GGA-PBE run on tetragonal zinc manganite [I41/amd] finished: maximum local spin moment = 3.542 μ_B
LAK run on α-PbO2-type tin dioxide (remark: doubtful: it includes the strain energy of another functional's geometry) finished: ΔHf = -2.0 eV atom⁻¹ [lab value: SnO2 (tetragonal, P42/mnm): formation enthalpy -581 kJ/mol (293 K)]
LDA run on orthorhombic tin monoxide [Pmn21], +1.2% isotropic strain within the (010) plane (remark: without LO-TO splitting) finished: highest optical phonon frequency at Γ = 476 cm^-1
PET-OMat-S (machine-learned potential) run on trigonal TiTa intermetallic [P-3m1] finished: V/N = 18 Å³ per atom
LDA run on tetragonal ScBN2 [P4/mmm] finished: modulus of rigidity (Hill average) = 140.8 GPa, E_VRH = 350.5 GPa, c11 = 492.3 GPa, c12 = 56.44 GPa, c13 = 145.2 GPa, c33 = 383.9 GPa
MACE-MPA-0 (machine-learned potential) run on CoFe2Ni [P4/mmm] (remark: without LO-TO splitting) finished: highest optical phonon frequency at Γ = 232 cm^-1
SevenNet-l3i5 (machine-learned potential) run on tetragonal calcium zirconium titanium oxide (Ca2ZrTiO6) [P4/mmm] finished: ΔHf = -3.0 eV atom⁻¹
GGA-PBE run on hexagonal calcium manganese aluminum silicide (Ca3MnAl9Si5) [P-62m] finished: lattice constant a = 6.779 Å, cell length c = 8.228 Å
PBE+D3(BJ) run on hcp Mg [P63/mmc] finished: V/N = 22 Å³ per atom [lab value: volume 23.24 Å³/atom (diffraction)]
r²SCAN run on triclinic Zr7As4O8 [P-1] finished: CBM effective mass = 1.12 m_e
GGA-PBEsol run on B-Ta2O5 [C2/c], -1.2% biaxial strain in the (001) plane finished: V/N = 12 Å³ per atom [lab value: unstrained Ta2O5 (Pmmm): volume 12.73 Å³/atom (diffraction)]
RPBE run on B2 MnZn [Pm-3m], +0.8% biaxial strain in the (001) plane finished: electronic density of states near the Fermi level (within about 0.4 eV) = 0.551 states/eV per atom, maximum local spin moment = 3.751 μ_B, energy difference ΔE with respect to the unstrained lattice = -0.200 meV/atom, average in-plane normal stress (+ tensile, − compressive) = 0.085 GPa [lab value: unstrained Mn0.50Zn0.50 (alloy, β1, CsCl type, Pm-3m): ordered moment 3.4 μB (for Mn, canted, total Mn moment, neutron diffraction)]
GGA-PBEsol run on orthorhombic barium lead titanium oxide (BaPbTi2O6) [Pmm2] finished: ΔHf = -2.8 eV atom⁻¹
LDA run on B2 cobalt aluminide [Pm-3m], under 6 GPa finished: V/N = 11 Å³ per atom
r²SCAN run on Al6PAs3Sb2 [P3m1], at 6 GPa finished: CBM effective mass = 0.35 m_e
PET-OMat-S (machine-learned potential) run on monoclinic yttrium gallium aluminum antimonide (Y4GaAlSb6) [Pm] finished: ΔHf = -0.6 eV atom⁻¹